Computed values

Calculations on B on the C site (site 3 of 5) in monoclinic SnSi₄C₅ in Cm, no. 8 (1 out of 15) with DFT-PBEsol yield a substitution energy of 1.26 eV.
Calculations on rhombohedral Bi₂SSeTe in R3m, no. 160 with PET-OMat-S+D3(BJ) (machine-learned potential) (remark: without LO-TO splitting) yield a top optical phonon of 203 cm⁻¹.
With PET-OMat-S (machine-learned potential), we obtain for orthorhombic InGaB₆Sb₈ in Amm2, no. 38 a volume of 21.4 Å³ per atom.
With DFT (LDA), we obtain for a sheet of In₆Ga₂Se₃S₅ (remark: doubtful: it includes the strain energy of another functional's geometry) an energy of formation of -0.53 eV per atom.
Calculations on a neutral S vacancy (site 3 of 3) in Mo4S3Se4Te in Pm (24-atom cell, from the pure elements) with r2SCAN+D3(BJ) yield a defect formation energy of 3.67 eV.
When HfSiO4 (amorphous) is measured, the band gap is 6.0 eV. With GLLB-SC, we obtain for HfSiO4 in I41/amd a calculated band gap of 8.88 eV.
Calculations on a (001) film of Fe (about 13 Å thick, with tantalum in place of the outermost iron) with DFT-PBE yield a calculated band gap of 0.00 eV.
With DFT-r2SCAN, we obtain for a monoclinic CoPd(001) slab in C2/m, no. 12 (slab thickness = 13.1 Å) a density of states within about 0.2 eV of the Fermi level of 0.793 states/eV per atom, a spin polarisation near the Fermi level of -71.06 % and a largest spin moment on one atom of 2.162 μB.
Experiment gives MnS (α, Fm-3m) an ordered moment of 5 μB (for Mn, low temperature, neutron diffraction). Calculations on MnS in R-3m with DFT-r2SCAN yield a largest spin moment on one atom of 4.326 μB.
Calculations on tetragonal Sr₂ScVO₆ in I4/m, no. 87 with LDA+U (remark: doubtful) yield a hole mass (harmonic mean over directions) of 1.704 m_e.
Calculations on a cubic CsKSe(110) slab in F4̄3m, no. 216 (slab thickness = 14.2 Å) with HSEsol yield a calculated smallest direct gap of 2.519 eV.
With r2SCAN+D4, we obtain for a sheet of InGaSe₂ (remark: doubtful) an electron affinity of 3.95 eV.
With DFT-r2SCAN, we obtain for the neutral B vacancy (site 1 of 2) in orthorhombic MgHfB₄ in Pmmm, no. 47 (pure-element reservoirs, 24-atom supercell) a defect formation energy of 2.90 eV.
Calculations on an orthorhombic In₂GaN₃(100) slab in Cmc2₁, no. 36 (slab thickness = 10.4 Å) with PBE0@PBE yield a calculated smallest direct gap of 1.927 eV.
With DFT-PBE, we obtain for As on the S site in hexagonal TaMoS₂Se₂ in P6̄m2, no. 187 (1 out of 8) a density of states within about 0.4 eV of the Fermi level of 0.450 states/eV per atom.
Calculations on orthorhombic CuInSnO₄ in Imma, no. 74 with DFT-PBEsol yield a net moment of 0.00 μB per atom.
With DFT-r2SCAN, we obtain for Ta substituting for Hf in Hf2SnGeO8 in Immm (1 in 6) a lattice constant a of 6.245 Å, a lattice constant b of 6.670 Å, a lattice constant c of 6.679 Å, a mean distance from the doped site to its 6 nearest neighbours of 2.014 Å and a change in volume per atom of 0.104 %.
With PET-OMat-S (machine-learned potential), we obtain for Ag on the Cd site in tetragonal LiPt₆Cd in P4/mmm, no. 123 (1 out of 4) a substitution energy of 0.77 eV.
With DFT-PBE, we obtain for orthorhombic TaNbMo₂Se₈ in Pmm2, no. 25 (remark: doubtful: it includes the strain energy of another functional's geometry) an energy of formation of -0.74 eV per atom.
With MACE-MPA-0 (machine-learned potential), we obtain for CrFeRh2 in Pmmm a bulk modulus of 181 GPa.
Calculations on sulvanite-type Cu₃TaSe₄ with PET-OMat-S (machine-learned potential) yield a volume of 23.3 Å³ per atom.
In experiments on InAs0.50Sb0.50 (alloy, zinc blende, F-43m), the band gap is 0.11 eV (film, 5 K, magneto-infrared transmission). Calculations on the (11-20) surface of CuPt-ordered In2SbAs in R3m (8.9 Å film) with DFT-PBEsol yield a calculated band gap of 0.72 eV.
Calculations on Sb on the Te site (next to 3 W) in trigonal WHfS₂Te₂ in P3m1, no. 156 (1 out of 8) with DFT (LDA) (remark: doubtful: it includes the strain energy of another functional's geometry) yield a substitution energy of 0.93 eV.
With DFT-PBEsol, we obtain for a C54 TiSi₂(001) slab (slab thickness = 8.5 Å) a surface energy of 2.16 J/m².
Calculations on tetragonal CsKCl₂ in P4/mmm, no. 123 with PBE+D3(BJ) yield a volume of 31.9 Å³ per atom.
Calculations on rhombohedral NaLiHfWO₆ in R3, no. 146 with DFT-PBE (remark: doubtful) yield a mean electron mass of 0.86 electron masses.
Calculations on rhombohedral Ge₄Se₃S in R3m, no. 160 with rev-vdW-DF2 yield an elastic constant C33 of 41.13 GPa, an elastic constant C44 of 33.84 GPa, a highest zone-centre vibration of the computed cell of 205.4 cm⁻¹, an energy of mixing from GeS and GeSe in the R3m structure of 5.230 meV/atom and a Poisson's ratio (Hill average) of 0.239.
Calculations on the (001) surface of rock-salt ThN in Fm-3m (5.1 Å film) with DFT-PBEsol yield a surface energy of 1.41 J/m².
Calculations on the neutral La vacancy in Pu2C3-type La₂C₃ (supercell of 40 atoms, under lanthanum-rich conditions) with PET-OMat-S (machine-learned potential) yield a defect formation energy of 2.17 eV.
Calculations on orthorhombic BaSrBi in Imm2, no. 44 with DFT-PBE (remark: without LO-TO splitting) yield a top optical phonon of 110 cm⁻¹.
With DFT (LDA), we obtain for the neutral O vacancy (site 1 of 6) in monoclinic SnSiO₄ in P2, no. 3 (pure-element reservoirs, 36-atom supercell) (remark: doubtful: it includes the strain energy of another functional's geometry) a defect formation energy of 4.18 eV.
With rev-vdW-DF2, we obtain for a sheet of rhombohedral Cr₂F₃Cl₃ in R3, no. 146 (layer count 2) (remark: doubtful) an electron affinity of 5.00 eV.